Computed values

double perovskite Ba₂EuSbO₆; HSE06; calculated band gap Eg: 3.71 eV
trigonal Se (P3₂21); r²SCANh; ε(0): 7.1; vs experimental value: static permittivity = 8.5 (trigonal)
Ni2Si (Pnma); r²SCANh, Reuss's bound, as under hydrostatic pressure; incompressibility: 189 GPa; vs experimental value: bulk modulus = 147 GPa (Pbnm, third-order Birch-Murnaghan fit to 75 GPa, X-ray diffraction)
spinel CoCr₂O₄ (Fd3̄m); RPBE; clamped-ion dielectric permittivity ε(∞): 10.3
fluorite CaF₂; r²SCAN+rVV10; incompressibility: 93 GPa; vs experimental value: bulk modulus = 84 GPa
1T-PdTe₂, on the r2SCAN+rVV10 structure; HSE06; calculated band gap Eg: 0.00 eV; vs experimental value: band gap = 0 eV (C6, a metal, no gap)
alpha-Sn; r²SCAN+D4; calculated band gap Eg: 0.00 eV; vs experimental value: band gap = 0 eV (at an unstated temperature)
CaIrO3 (Cmcm); vdW-DF-cx; incompressibility: 174 GPa; vs experimental value: bulk modulus = 180.2 GPa (powder, in situ x-ray diffraction under pressure)
full-Heusler Ni2HfSn (Fm-3m); optB86b-vdW; longitudinal sound speed: 4.52 km s⁻¹; transverse acoustic velocity: 2.11 km s⁻¹; Debye temperature: 281 K; vs experimental value: Debye temperature = 280 K (Heusler)
In1 O3 Tb1 (P6₃cm); r²SCAN+rVV10; volume per atom: 14.0 A^3/atom; vs experimental value: volume = 14.14 Å³/atom (273 K, diffraction)
rhombohedral B₄C (R3̄m); BLYP; incompressibility: 215 GPa; vs experimental value: bulk modulus = 254 GPa (rhombohedral, 298 K)
wurtz-stannite Li₂CdGeS₄; r²SCAN+D3; lattice parameter a: 7.734 angstrom; b lattice parameter: 6.784 angstrom; lattice parameter c: 6.357 angstrom; vs experimental value: a = 7.737, b = 6.85, c = 6.369 Å (296 K, diffraction, on the paper's own axes)
H2 O2 Sr1 (Pnma); rev-vdW-DF2; lattice parameter a: 9.863 angstrom; b lattice parameter: 3.909 angstrom; lattice parameter c: 6.027 angstrom
Cs3Sb2I9 (P-3m1); PBE+D3; volume per atom: 45.3 A^3/atom; vs experimental value: volume = 45.73 Å³/atom (diffraction)
lawrencite (FeCl2) (R-3m); LDA; lattice parameter a: 3.367 angstrom; lattice parameter c: 17.176 angstrom; vs experimental value: a = 3.593, c = 17.6 Å (CdCl2 type, 298 K)
cubic double perovskite Ba₂YbTaO₆; r²SCAN, corrected for spin-orbit coupling; heat of formation: -3.39 eV/atom
B3 Ba5 F1 O9 (Pnma); PBE; volume per atom: 16.7 A^3/atom; vs experimental value: volume = 16.12 Å³/atom (293 K, diffraction)
fluorite-type AuGa₂; optB86b-vdW; second-order elastic constant C33: 86.7 GPa; second-order elastic constant C44: 22.3 GPa; second-order elastic constant C66: 22.3 GPa
Bi2 Mn1 Te4 (R3̄m); r²SCAN+rVV10, corrected for spin-orbit coupling; heat of formation: -0.28 eV/atom
D03 Mn₃Si; r²SCAN+rVV10; magnetic moment per atom: 0.25 Bohr magnetons per atom
zircon (ZrSiO₄), on the r2SCAN structure; HSE06 with spin-orbit coupling; calculated band gap Eg: 6.45 eV; vs experimental value: band gap = 6.5 eV (body-centred tetragonal, approximate experimental value)
Ag1 Te2 Tl1 (I4̄m2), on the r2SCAN+rVV10 structure; HSE06 with spin-orbit coupling; calculated band gap Eg: 0.00 eV; vs experimental value: Ag1 Te2 Tl1 (phase not stated): band gap = 0.6 eV
alpha-CaB₄O₇; r²SCANh; calculated smallest direct gap: 7.32 eV
cubanite (CuFe₂S₃) (Pnma); B3LYP; orientation-averaged shear modulus G: 24.5 GPa; polycrystalline elastic modulus E: 64.5 GPa; orientation-averaged Poisson's ratio: 0.316; second-order elastic constant C11: 93.9 GPa; second-order elastic constant C12: 34.4 GPa; second-order elastic constant C13: 37.9 GPa
spinel Yb₂CdS₄; r²SCAN+D3; heat of formation: -1.70 eV/atom
CuAl2-type FeGe₂; rVV10 (remark: in its own antiferromagnetic order); magnetic moment per atom: 0.00 Bohr magnetons per atom
Ag2 O4 W1 (Pnn2); PBE+D3 (remark: without LO-TO splitting); highest optical phonon frequency at Γ: 858 cm-1; vs experimental value: Ag2 O4 W1 (Fd-3m): highest zone-centre phonon = 912 cm⁻¹ (powder, micro-Raman)
B1 Be2 H1 O4 (Pbca); r²SCAN0; lattice parameter a: 4.402 angstrom; b lattice parameter: 9.702 angstrom; lattice parameter c: 12.084 angstrom; vs experimental value: a = 4.43, b = 9.776, c = 12.194 Å (diffraction, on the paper's own axes)
C14 GdRu₂; BLYP; volume per atom: 18.9 A^3/atom
tongbaite (Cr₃C₂); revPBE+D3; spin moment of chromium: 0.00 μB; spin moment of carbon: 0.00 μB
Al2 Mo3 O12 (P2₁/c); HSE06+D3 (remark: D3 may have made this false); calculated band gap Eg: 5.50 eV
perovskite KNiF₃ (Pm3̄m); B3LYP; heat of formation: -2.76 eV/atom